Computed values

Within GGA-PBEsol, copper zinc telluride (CuZn3Te4) (space group P-43m) is found to have a volume of 27 Å³/atom. In the lab, unstrained Cu3PSe4 (Pmn21) shows a volume of 20.45 Å³/atom (diffraction). Within HSE03, copper selenophosphate (space group P-43m) (+1% equibiaxial strain in (001)) is found to have a volume of 21 Å³/atom. Within r²SCAN, Co2Ni4In2BC (space group I4/mmm) is found to have a volume of 11 Å³/atom. Within GGA-PBEsol, Mg2Si2PSbAs2 (space group C2) (-3% equibiaxial strain in (001)) is found to have a volume of 23 Å³/atom. Within HSE03, Os2O5 (space group C2/m) is found to have a volume of 13 Å³/atom. Within mBEEF, Li2SrSe2 (space group P-3m1) is found to have a volume of 23 Å³/atom. intermetallic PtCu (space group Pm-3m) was studied in EAM (force field), where its volume equals 12 Å³/atom. Within optPBE-vdW, Fr5CuO2Po (space group P4/mmm) is found to have a volume of 42 Å³/atom. YScInGaN4 (space group Pm) was studied in r2SCAN+D3(BJ), where its volume equals 15 Å³/atom. Y5AlSb6 (space group R3) was studied in MACE-MPA-0 (machine-learned potential), where its volume equals 36 Å³/atom. Within r²SCAN, TiSi3O8 (space group P2/m) is found to have a volume of 8 Å³/atom. Within r²SCAN, calcium tin fluoride (CaSnF6) (space group Fm-3m) (at a pressure of 4 GPa) is found to have a volume of 18 Å³/atom. Experimentally, Ta (P-421m) has a volume of 18.41 Å³/atom (diffraction). Ta (space group Pm-3n) was studied in BEEF-vdW, where its volume equals 19 Å³/atom. Within r²SCAN, CoNiZn2 (space group P4/mmm) is found to have a volume of 12 Å³/atom. Measurements on unstrained Al2Si4O11 (P-1) find a volume of 13.06 Å³/atom (diffraction). dehydroxylated pyrophyllite (Al2Si4O11) (ε_[010] = -0.75%, uniaxial) was studied in HSE06+D3(BJ), where its volume equals 13 Å³/atom. Within PET-OMAD-S (machine-learned potential), Cd2MgSeTe2 (space group Imm2) is found to have a volume of 32 Å³/atom.